Calculated properties

When zirconium diphosphide [#62] is calculated with r²SCAN (remark: doubtful: the average over energy may be far from the value at the Fermi level itself, and can even change the other way), the DOS within ~0.4 eV of EF is 0.162 states/eV per atom. We ran LDA on diopside (calcium magnesium metasilicate) ((001) plane strained biaxially by +1%) and found that its a-axis lattice constant is 9.771 Å, its cell parameter along the b axis is 8.857 Å, its lattice parameter c is 5.199 Å, its mass density is 3.327 g cm⁻³, its mean nearest-neighbour (NN) spacing is 1.729 Å and its minimum distance from Ca to its nearest neighbors is 2.311 Å. Experimentally, CaMgSi2O6 (C2/c) has a = 9.752, b = 8.926, c = 5.248 Å (powder XRD, on the paper's own axes). Experimentally, unstrained CaMgSi2O6 (diopside, C2/c) has a density of 3.29 g/cm³ (typical natural mineral). We ran r²SCAN on V4HfC3 [#194] (-1% uniaxial strain parallel to [0001]) and found that its volume is 11.1 Å^3/atom. We ran SCAN on SbAlP2 [#160] and found that its volume is 26.3 Å^3/atom. When a sheet of Ga2SeS is calculated with PBE+D3(BJ) (remark: doubtful), the direction-averaged hole mass mh (harmonic mean) is 2.730 m_e. We ran PBE+D3 on BiSb3Se3Te3 [#160] (+1.6% uniaxial strain parallel to [100]) and found that its volume is 30.9 Å^3/atom. We ran PET-OMat-S (machine-learned potential) on ordered SrS0.25Se0.75 [#166] (+0.5% uniaxial strain parallel to [11-20]) and found that its energy relative to the unstrained structure is 0.159 meV/atom and its axial stress under uniaxial loading (tensile positive) is 0.323 GPa. When rock-salt hafnium nitride [#225] is calculated with LDA, the a-axis lattice constant is 4.464 Å, the mass density is 14.37 g cm⁻³ and the mean nearest-neighbour (NN) spacing is 2.232 Å. In the lab, it shows a = 4.51 Å (NaCl type, powder, 302 K, X-ray diffraction) and a density of 13.6 g/cm³ (NaCl type). We ran PET-MAD-S 1.6 (machine-learned potential) on ScYAl2N4 [P2/m] and found that its Hill shear modulus is 136.7 GPa and its E_VRH is 334.8 GPa. We ran PET-OMat-S (machine-learned potential) on disilicon dinitride oxide [#36] ((010) plane strained biaxially by -4.5%) and found that its energy relative to the unstrained structure is 48.39 meV/atom and its mean in-plane stress σ∥ (positive = tensile) is -14.08 GPa. We ran SevenNet-l3i5 (machine-learned potential) on HfZnO3 [#161] (remark: without LO-TO splitting) and found that its ω_max(Γ) is 727 1/cm. We ran SevenNet-0 (machine-learned potential) on copper and found that its volume is 11.8 Å^3/atom. Experiment gives it a volume of 11.79 Å³/atom (293 K, diffraction). We ran B3PW91 on 1T-hafnium diselenide ((0001) plane strained biaxially by -0.8%) and found that its calculated electronic band gap is 1.30 eV. As measured, unstrained HfSe2 (1T octahedral layered, P-3m1) has a band gap of 1.13 eV. When Pb3Cd3Se2Te4 [#156] is calculated with PBE+D3(BJ), the average electron effective mass is 0.34 m_e. When siderite (iron carbonate) (magnetic moments reversed on every other (0001) plane) is calculated with HSE03, the maximum local spin moment is 3.521 μB. Measurements on FeCO3 (calcite type, R-3c) find an ordered moment of 5 μB (for Fe, neutron diffraction). We ran r²SCAN on t-hafnia (remark: doubtful: two programs disagree under PBEsol) and found that its direction-averaged hole mass mh (harmonic mean) is 1.267 m_e.